Simulation summary

crystal, space group, system, functional, remark, result, lab value
Hf2ZrTiSe8, C2/m, -, HISS, -, calculated smallest direct gap 1.083 eV, -
Cs6OPo2, P-3m1, -, DD-PBE0, -, calculated smallest direct gap 2.776 eV, -
Ga2InScN4, I-4, -, optB88-vdW, -, calculated smallest direct gap 1.855 eV, -
Rb2LiRhBr6, P-3m1, -, DFT-PBEsol, -, calculated smallest direct gap 1.426 eV, -
Al3InSbAs3, P3m1, -, DFT-r2SCAN, -, calculated smallest direct gap 0.927 eV, -
CsNaAg2Te2, P-3m1, -, DFT-HSE06, -, calculated smallest direct gap 1.351 eV, -
InRbS2, I-4m2, constrained to the KInS2 lattice, DSH, -, calculated smallest direct gap 3.683 eV, -
wurtzite CdTe, P63mc, +1% uniaxial strain along [0001], DFT (LDA), -, calculated smallest direct gap 0.592 eV, "CdTe (P63mc): band gap 1.47 eV (film, UV-Vis absorption)"
PbGe2S6, Fdd2, -, GW (G0W0 from PBEsol), doubtful: the result may owe much to the strain of another method's geometry, calculated smallest direct gap 1.258 eV, -
CuKS, Pnma, -, DFT-r2SCAN, -, calculated smallest direct gap 1.969 eV, -
Mg4SnGeO8, P3m1, -, DFT-r2SCAN, -, calculated smallest direct gap 3.412 eV, -
Sc4ZnP4S, R3m, -, GW (G0W0 from r2SCAN), -, calculated smallest direct gap 2.304 eV, -
Be4CdTe5, I-4m2, "+1.6% uniaxial strain along [001], other dimensions held", DFT-HSE06, -, "calculated smallest direct gap 2.559 eV; energy relative to the unstrained cell 1.843 meV/atom; uniaxial stress, positive in tension 1.489 GPa", -
AlIn3P4, R3m, [11-20]–[0001] shear strain: +1.5%, DD-PBE0, -, calculated smallest direct gap 1.725 eV, "AlIn3P4 (alloy, P63mc): band gap 2.05 eV (nanostructure, 300 K, cathodoluminescence)"
InSrAs, P3m1, -, DFT-HSE06, -, calculated smallest direct gap 0.750 eV, -
NaLaO2, R-3m, constrained to the LaCuO2 lattice, DFT-r2SCAN, -, calculated smallest direct gap 2.074 eV, -